DFT results

Sc3As2S (space group Immm, No. 71), at a pressure of 15 GPa by hybrid DFT (HSE06) (remark: without LO-TO splitting) -> highest zone-center phonon frequency 360 cm⁻¹
ordered In0.25Ga0.75As (space group Pmm2, No. 25), biaxially strained by -0.5% in the (010) plane by HISS (remark: without LO-TO splitting) -> highest zone-center phonon frequency 280 cm⁻¹
ordered Cs0.5K0.5MgSb0.25P0.75 (space group I4mm, No. 107), cell parameters taken from Cs2K2Mg4SbAs3 by PET-OMat-S (machine-learned potential) (remark: without LO-TO splitting) -> highest zone-center phonon frequency 318 cm⁻¹
AlVPd2 (space group P4/mmm, No. 123) by PET-OMAD-S (machine-learned potential) (remark: without LO-TO splitting) -> highest zone-center phonon frequency 325 cm⁻¹
NbRh3 (space group Pm-3m, No. 221), biaxially strained by -1% in the (111) plane by DFT (r2SCAN) (remark: without LO-TO splitting) -> highest zone-center phonon frequency 236 cm⁻¹
ordered Ga0.5In0.5As (space group R-3m, No. 166) by DFT (LDA) (remark: without LO-TO splitting) -> highest zone-center phonon frequency 151 cm⁻¹
rubidium tantalate (space group R-3, No. 148) by DFT-PBEsol (remark: without LO-TO splitting) -> highest zone-center phonon frequency 771 cm⁻¹
Ti2N (space group P-3m1), +2.4% shear strain between [11-20] and [1-100] by GFN1-xTB (tight binding) (remark: without LO-TO splitting) -> highest zone-center phonon frequency 365 cm⁻¹
WNi4 (space group I4/m, No. 87), -2.4% uniaxial strain parallel to [110] by DFT-PBEsol (remark: without LO-TO splitting) -> highest zone-center phonon frequency 282 cm⁻¹
Pb2SnSTeSe (space group Imm2, No. 44) by MACE-MPA-0 (machine-learned potential) (remark: without LO-TO splitting) -> highest zone-center phonon frequency 166 cm⁻¹
magnesium telluride (space group R3m, No. 160), at a pressure of 2 GPa by DFT-PBEsol (remark: without LO-TO splitting) -> highest zone-center phonon frequency 286 cm⁻¹
F (space group P21/c) by HSE06+D3(BJ) (remark: without LO-TO splitting) -> highest zone-center phonon frequency 1099 cm⁻¹
NaGeO6I (space group P312, No. 149) by PBEsol+D3(BJ) (remark: without LO-TO splitting) -> highest zone-center phonon frequency 702 cm⁻¹
BaGe2Te3 (space group P-3m1, No. 164) by DFT (r2SCAN) (remark: without LO-TO splitting) -> highest zone-center phonon frequency 156 cm⁻¹
FrK3Br4 (space group Cmmm), on the lattice of FrRb3Br4 by PBEsol+D4+SOC (remark: without LO-TO splitting) -> highest zone-center phonon frequency 115 cm⁻¹
IrNiCu (space group I4mm, No. 107), at a pressure of 2.5 GPa by DFT (r2SCAN) (remark: without LO-TO splitting) -> highest zone-center phonon frequency 269 cm⁻¹
AlSc2Hf (space group P4/mmm, No. 123) by hybrid DFT (HSE06) (remark: without LO-TO splitting) -> highest zone-center phonon frequency 268 cm⁻¹
Pt2CuAl (space group P4/mmm, No. 123) by EAM (force field) (remark: doubtful: it relaxed to a cell whose proportions differ from the given one's by over 8%; without LO-TO splitting) -> highest zone-center phonon frequency 300 cm⁻¹
KLiGeF6 (space group P312) by DFT (r2SCAN) (remark: without LO-TO splitting) -> highest zone-center phonon frequency 614 cm⁻¹
MgCdSi2As4 (space group I-4), +2.4% uniaxial strain along [110] by DFT (r2SCAN) (remark: without LO-TO splitting) -> highest zone-center phonon frequency 391 cm⁻¹
CsVI6 (space group C2/m, No. 12) by DFT (r2SCAN) (remark: doubtful: it relaxed to a cell whose proportions differ from the given one's by over 8%; without LO-TO splitting) -> highest zone-center phonon frequency 223 cm⁻¹
CrTi2SiC4 (space group P3m1, No. 156) by DFT-PBEsol (remark: without LO-TO splitting) -> highest zone-center phonon frequency 756 cm⁻¹
rocksalt barium oxide, +2.4% uniaxial strain parallel to [001] by DFT-PBEsol (remark: without LO-TO splitting) -> highest zone-center phonon frequency 104 cm⁻¹ [experiment: unstrained BaO (Fm-3m): highest zone-centre phonon 146 cm⁻¹ (infrared TO mode)]
silver tetracyanoborate (space group P-43m, No. 215) by DFT (r2SCAN) (remark: without LO-TO splitting) -> highest zone-center phonon frequency 2321 cm⁻¹